{"compound": "CuGa4AlTe8", "space_group": "P-42m, No. 111", "method": "PBEsol", "cell volume per atom [Å^3/atom]": 29.4}
{"compound": "FeNbF6", "space_group": "Fm-3m", "experimental value": "FeNbF6 (R-3): volume 14.85 Å³/atom (diffraction)", "method": "PET-OMat-S (machine-learned potential)", "cell volume per atom [Å^3/atom]": 17.1}
{"compound": "Rb3MnCl5", "space_group": "I4/mcm, No. 140", "method": "r²SCAN", "cell volume per atom [Å^3/atom]": 31.1}
{"compound": "Cr5Ir", "space_group": "P4/mmm, No. 123", "system": "external pressure of 2 GPa", "method": "MACE-MPA-0 (machine-learned potential)", "cell volume per atom [Å^3/atom]": 12.3}
{"compound": "ordered InSe1.25S0.75", "space_group": "Cm, No. 8", "system": "Cm-ordered, unlike-pair fraction 40%", "method": "rVV10", "cell volume per atom [Å^3/atom]": 26.0}
{"compound": "TiNbPt3Al3", "space_group": "Pmm2, No. 25", "method": "PBEsol", "cell volume per atom [Å^3/atom]": 15.2}
{"compound": "FeGeAl", "space_group": "I4mm, No. 107", "method": "PBEsol", "cell volume per atom [Å^3/atom]": 13.0}
{"compound": "CuAu-ordered In0.5Ga0.5P", "method": "r²SCAN", "cell volume per atom [Å^3/atom]": 22.9}